According to evGW0@r2SCAN, BaCu$_2$Se$_2$ (Pnma, no. 62) has a theoretical lowest direct band-gap energy E$_{dir}$ of 1.204 eV. Measurements on BaCu2Se2 (Pnma) find a band gap of 1.63 eV (diffuse reflectance).